First-principles data

According to BLYP, tetragonal ordered Hf0.5Zr0.5Rh3 [P4/mmm, tetragonal] has a volume of 16 Å3/atom.

As measured, Na3InP2 (P21/c) has a volume of 22.15 Å³/atom (diffraction). According to DFT-PBEsol, orthorhombic sodium indium phosphide Na3InP2 [Ibam, orthorhombic] has a volume of 24 Å3/atom.

At the DFT-HSE06 level, trigonal scandium gallium aluminum phosphide Sc2GaAl3P6 [P31m, trigonal] shows a volume of 22 Å3/atom.

According to DFT-r2SCAN, tetragonal ordered GeAs0.5P0.5 [I41md, tetragonal] has a volume of 19 Å3/atom.

According to DFT-PBEsol, hexagonal potassium vanadium chloride KVCl3 [P63/mmc, hexagonal] (remark: not the ground state) has a volume of 23 Å3/atom.

At the DFT-PBEsol level, orthorhombic lead titanium oxide PbTi2O5 [Pmmn, orthorhombic] (3 GPa) shows a volume of 12 Å3/atom.

According to DFT-PBEsol, tetragonal W2RhCu intermetallic [I4/mmm, tetragonal] has a volume of 14 Å3/atom.

At the r²SCAN+SOC level, monoclinic SnSi4Ge2C [Cm, monoclinic] shows a volume of 19 Å3/atom.

At the DFT-HSE06 level, Rb2K2OBr2 [I4/mmm] shows a volume of 34 Å3/atom.

In experiments on InN (P63mc), the volume is 15.39 Å³/atom (diffraction). At the OFR2 level, indium nitride shows a volume of 16 Å3/atom.

At the DFT-HSE06 level, tetragonal BaMg2AgAl intermetallic [I4mm, tetragonal] shows a volume of 27 Å3/atom.

At the r²SCAN+D4 level, rhombohedral In3Ga5P2As6 [R3m, rhombohedral] (3 GPa) shows a volume of 23 Å3/atom.

According to MACE-MPA-0 (machine-learned potential), Fe2Pd4CuPt [Cmmm] has a volume of 14 Å3/atom.

According to DFT-PBEsol, rhombohedral lead iridium fluoride PbIrF6 [R-3, rhombohedral] (remark: doubtful) has a volume of 16 Å3/atom.

According to DFT (LDA), Hf3S2Se2Te2 [P3m1] has a volume of 24 Å3/atom.

According to GFN1-xTB (tight binding), trigonal Ti5VC3N3 [P3m1, trigonal] has a volume of 9 Å3/atom.